Calculated properties

ordered Sn$_{0.5}$Si$_{0.5}$ in #216 by TASK → calculated excess of the least direct gap over the band gap in TASK 0.36 eV
HfO$_{2}$ (hafnium dioxide) in #205, (201) face by DFT (r2SCAN) (remark: perhaps lowered by a distortion) → surface energy 1.28 J/m²
trilayer nickelate La438 by r2SCAN+U → bulk modulus 142 GPa [observed: bulk modulus 134 GPa (synchrotron powder XRD in a diamond anvil cell)]
Na$_{3}$(CN$_{2}$)(N$_{3}$) in #221 by SCAN → volume 13.4 Å³ per atom
Pt2GaSn in P63/mmc by DFT (r2SCAN) → density 13.67 g/cm³, energy above competing phases 138 meV/atom, cohesive energy 4.88 eV/atom, states at Fermi level 0.31 per eV per atom
lithium palladium carbide Li$_{2}$PdC$_{6}$ in #166 by hybrid DFT (HSE06) → formation energy 0.79 eV per atom
niobium vanadium oxide Nb$_{2}$V$_{4}$O$_{9}$ in #165 by r2SCANh → calculated band gap 1.29 eV
La$_{6}$Al$_{14}$Sn$_{18}$Ge$_{2}$Sb$_{19}$ in #164, gap: HSE06, wavelength: 365, period: 100, width: 30, height: 150 by Meep, on r2SCAN → wire-grid extinction ratio at 365 nm 55.6 dB, wire-grid transmittance at 365 nm 59 %
Tl$_{2}$SnCl$_{6}$ (thallium hexachlorostannate) in #225, (110) face by DFT (r2SCAN) → surface energy 0.10 J/m²
strontium molybdenum oxide SrMo$_{5}$O$_{8}$ in #14, temperature: 900, bands: hse06, doping: 19 by Boltzmann transport at a constant relaxation time (r2SCAN's bands fitted to HSE06's, with spin-orbit coupling) → Seebeck coefficient with 10¹⁹ holes per cm³ at 900 K from the bands alone 131 μV/K, conductivity mass with 10¹⁹ holes per cm³ at 900 K 3.49 mₑ, complexity factor with 10¹⁹ holes per cm³ at 900 K 0.5, peak power factor with holes at 900 K for 10 fs 15.7 μW/(cm K²), peak power factor with holes at 900 K for 10 fs along the best axis 42.9 μW/(cm K²), ratio of the best axis's peak power factor with holes at 900 K to the worst axis's at that doping 21.6
strontium niobium oxide SrNb$_{3}$O$_{8}$ in #38 by DFT (r2SCAN) → formation energy -2.98 eV per atom
cesium cadmium antimonide CsCdSb in #194, temperature: 300 by Boltzmann equation in PET-MAD, on a structure that the potential relaxed and DFT didn't → share of the lattice thermal conductivity that is tunnelling between modes at 300 K by the Boltzmann equation in a learned potential 2.00 %, share of the heat-carrying phonons' scattering that is by four-phonon collisions at 300 K by the Boltzmann equation in a learned potential 23.0 %, free path beyond which half of the heat is carried at 300 K by the Boltzmann equation in a learned potential 19.4 nm, lattice thermal conductivity along a at 300 K by the Boltzmann equation in a learned potential 2.57 W/(m K), lattice thermal conductivity along b at 300 K by the Boltzmann equation in a learned potential 2.57 W/(m K), lattice thermal conductivity along c at 300 K by the Boltzmann equation in a learned potential 1.09 W/(m K)